Measurements on MoSe2 (phase not stated) find a hole mass of 0.67 m_e (monolayer, spin-resolved, lighter of two spin-split valence bands). Within PBE+D3(BJ), 3R-MoSe2 is found to have a mh* (harmonic average over directions) of 0.885 m_0.
As measured, ZrN (Fm-3m) has a work function of 3.9 eV. The (001) surface of rock-salt ZrN (space group Fm-3m) (6.8 Å film) was studied in DFT-PBEsol, where its work function equals 2.2 eV.
Neutral interstitial Hg (Hg_i) in hexagonal HgO (supercell of 24 atoms, under oxygen-rich conditions) was studied in DFT (LDA) (remark: doubtful: it includes the strain energy of another functional's geometry), where its E_form equals 2.9 eV.
The (100) surface of YNbO4 (space group P21) (5.2 Å film) was studied in DFT-PBE, where its E_vac − E_CBM equals 4.0 eV.
A neutral Se vacancy defect (VSe) (next to 3 Bi and 3 Sb) in a sheet of BiSbSe3 (simulation box of 35 atoms) was studied in DFT (r2SCAN), where its calculated widest gap in the density of states around EF equals 0.873 eV and its calculated highest occupied to lowest unoccupied eigenvalue gap equals 0.873 eV.
Within MACE-MPA-0 (machine-learned potential), In4AsPO10 (space group #1) is found to have a transverse elastic wave velocity in the polycrystal of 2.764 km/s and a θD^el of 384.9 K.
Within DFT (r2SCAN), a neutral Fe vacancy defect (VFe) in MnP-type FeP (space group #62) (supercell of 32 atoms, under iron-rich conditions) (remark: doubtful: it includes the strain energy of another functional's geometry) is found to have an E_form of 1.5 eV.
Within DFT-PBE, rhombohedral GeTe (11-20) (8.4 Å slab) is found to have an ionisation energy of 4.8 eV.
LiAgCl2 (space group R-3m) was studied in PBE0@PBE, where its calculated minimum direct band gap equals 5.384 eV.
Experimentally, MgGeO3 (Pbca) has an optical gap of 5.68 eV (polycrystal, 295 K, diffuse reflectance). MgGeO3 (space group #12) was studied in DFT-PBEsol, where its calculated electronic band gap equals 2.5 eV.
A neutral Fe vacancy defect (VFe) in tetrataenite (FeNi) (biaxial ε∥ = -4.5% on (001), 32 atoms/cell) was studied in DFT-PBEsol, where its average outward displacement of the defect's nearest neighbors equals -0.042 Å and its maximum atomic displacement in the host lattice equals 0.125 Å.
Within GFN1-xTB (tight binding), substitutional As on the Si site (AsSi) in Ge7Si (space group #146) (1 of 4 replaced) is found to have a DOS within ~0.4 eV of EF of 0.234 states/eV per atom.